beryllonite (NaBePO4) in P21/c by revPBE (remark: of the electrons alone, at long wavelengths) → refraction index 1.57, birefringence Δn 0.00975 [lab value: refractive index 1.558 (beryllonite, at 589 nm, single listed index), size of the birefringence 0.009 (beryllonite, single crystal, at 589 nm)]
spinel CdFe2O4 in Fd-3m by HSEsol (remark: in its own antiferromagnetic order) → net spin moment 0.00 μ_B/atom
C15 Co2Nb in Fd-3m, cubic by revPBE+D3 → V/N 12.1 Å³ per atom [lab value: volume 12.95 Å³/atom (diffraction)]
C15 Ir2Ho by HSE06+D3 → unit-cell edge length a 7.399 Å [lab value: a = 7.49 Å (diffraction)]
Cs2SO4 in Pnma by PBEsol (remark: without LO-TO splitting) → ω_max(Γ) 1111 cm⁻¹
MoBr3 (molybdenum(III) bromide) in Pmmn, orthorhombic by r²SCANh (remark: in its own antiferromagnetic order) → net spin moment 0.00 μ_B/atom
Ba3Tb2P4S16 in Pbcn by PBE+D3 → formation energy -1.25 eV/atom
T′-neodymium copper oxide in I4/mmm, tetragonal by HSEsol (remark: 4f levels left out) → calculated minimum vertical gap between the valence and conduction bands 2.70 eV
A15 trivanadium silicide in Pm-3n, cubic by vdW-DF2 → unit-cell edge length a 4.771 Å [lab value: a = 4.725 Å (cubic)]
γ-trisilicon tetranitride by PBE0 → calculated minimum vertical gap between the valence and conduction bands 5.58 eV [lab value: band gap 4.8 eV (c (cubic))]
zinc-blende InAs in F-43m by BLYP → longitudinal velocity of sound 3.77 km/s, transverse sound speed cT 2.18 km/s, Debye temp. 227 K [lab value: longitudinal speed of sound 4.2 km/s, transverse speed of sound 2.35 km/s, Debye temperature 248 K (cubic, 300 K)]
BiRbGeS4 in P2_1/c, monoclinic, on the r2SCAN+rVV10 structure by HLE17 → calculated bandgap 2.35 eV [lab value: BiRbGeS4 (monoclinic): band gap 2.23 eV]